* Mg1 Pb3 S5 Sn1 (No. 160): PBE0-1/3 calculated minimum direct energy gap 1.647 eV
* cubic perovskite CsCaBr3 (Pm-3m), +1% uniaxial strain along [001]: PBEsol atomic volume 36.2 Å^3/atom
* Sr2YAlAg2Se6 (Cm): PBEsol (remark: without LO-TO splitting) highest optical phonon frequency at Γ 272 cm⁻¹
* Al1 C4 Hf2 Zr1 (No. 47): LDA formation energy -0.51 eV/atom
* MnP-type NiGe, -1.5% uniaxial deformation along [010]: r²SCAN atomic volume 13.3 Å^3/atom [measured: unstrained NiGe (Pnma): volume = 13.40 Å³/atom (diffraction)]
* Al4 Cu1 Pt1 Y2 (No. 38): PBEsol lowest zone-center optical phonon frequency (negative if imaginary) 105.0 cm⁻¹, electron-phonon coupling strength λ 0.209, conduction-electron mean free path at 300 K 11.58 nm
* Rb1 Sb1 Zn1 (No. 194), using the KZnSb cell parameters: RS-DDH+SOC calculated minimum direct energy gap 1.121 eV
* C3 Hf1 Nb1 Ta1 (No. 44), using the VHfTaC3 cell parameters: PBEsol intrinsic resistivity at 300 K 13.1 μΩ·cm